Simulation summary

crystal; space group; case; method; remark; result; experiment
orthorhombic CuAu; Pmma; (001)-oriented surface; r2SCAN; -; surface energy 1.06 J/m²; -
NaGaGe2Se6; Cc; -; r2SCAN+rVV10; -; volume 27.1 Å³ per atom; -
hexagonal MoSi2N4; P6_3/mmc; -; r2SCAN+rVV10; -; "density 4.85 g/cm³; energy above competing phases -60 meV/atom; cohesive energy 6.13 eV/atom"; -
orthorhombic TiRu2OsAl2; Cmmm; (100)-oriented surface; r2SCAN; on (100), next to Al, Os and Ru; energy of N2's fragments side by side in r2SCAN 0.01 eV; -
orthorhombic KSrRh4As4; Cmmm; -; r2SCAN; -; volume 20.5 Å³ per atom; -
cubic ThCu4Ag; F-43m; (311)-oriented surface; r2SCAN; on the Cu3Ag side of (311), next to Cu and Th; energy of CH4's fragments side by side in r2SCAN -0.66 eV; -
ZnO; Pm-3n; -; the study of doping limits (r2SCAN, against HSE06's band edges); -; "p-type doping limit above the valence-band top 0.00 eV; n-type doping limit below the conduction-band bottom -1.66 eV"; -
tetragonal Rb2CaCdF6; P4/nbm; -; r2SCAN; -; volume 17.3 Å³ per atom; -
trigonal VCrFeCo3; P3m1; -; r2SCAN; -; bulk modulus 192 GPa; -
KTi5Se8; C2/m; -; r2SCAN; -; formation energy -1.41 eV per atom; -
monoclinic NiSe2O7; P2_1; -; r2SCAN+U+rVV10; -; bulk modulus 42 GPa; -
beta-PbTeO3; -; -; r2SCAN; -; volume 17.3 Å³ per atom; PbTeO3 (C2/c): volume 17.46 Å³/atom (295 K, diffraction)
triclinic Ca15Zn4BeO20; P1; -; r2SCANh; -; "density 3.83 g/cm³; energy above competing phases 98 meV/atom"; -
monoclinic NaSrInO3; C2/m; (10-1)-oriented surface; r2SCAN; -; surface energy 0.68 J/m²; -
MoIr; P4/mmm; -; r2SCAN; -; mean energy of a set of vacancies 3.11 eV; -
orthorhombic La3InS6; P2_12_12; -; r2SCAN; -; magnetic moment 0.00 μB per atom; -
orthorhombic BaGe; P2_12_12_1; -; r2SCAN; -; formation energy -0.67 eV per atom; -
BeCoAlO4; P4122; -; r2SCAN; -; "density 4.67 g/cm³; energy above competing phases 26 meV/atom; cohesive energy 5.85 eV/atom"; -
monoclinic GdIn7TeSe19; P2_1; (10-1)-oriented surface; r2SCAN+rVV10; -; surface energy 0.16 J/m²; -
rhombohedral Nb4V3C6; R3; -; r2SCAN; -; bulk modulus 242 GPa; -
triclinic Ni7RhAs7Se8S; P1; -; r2SCAN; -; "largest atomic moment 0.86 μB; magnetisation 0.00 T; size of the spin polarisation at Fermi level 0.00 %; lead of parallel spins over the best other order -16 meV per magnetic atom"; -
monoclinic La2NiHfO6; P2_1/c; (11-1)-oriented surface; r2SCAN+U; -; surface energy 1.38 J/m²; -
tetragonal Cu2HgO4; I4_1/a; -; r2SCAN; -; bulk modulus 142 GPa; -
hexagonal W4Pd2C3; P6_3/mmc; -; r2SCAN; -; magnetic moment 0.00 μB per atom; -